Within r²SCAN+U, RbCoF4 (Cmcm) is found to have a volume per atom of 16.2 A^3/atom.
Within DFT-r2SCAN, Sm2Ti2O5S2 (I4/mmm) is found to have a volume per atom of 15.3 A^3/atom. As measured, it has a volume of 15.22 Å³/atom (diffraction).
Within r²SCAN+U, VWO2Cl4 (C2/c) is found to have a volume per atom of 23.0 A^3/atom.
rutile HfO2 was studied in DFT-r2SCAN, where its volume per atom equals 12.6 A^3/atom. Experimentally, HfO2 (P21/c) has a volume of 11.53 Å³/atom (diffraction).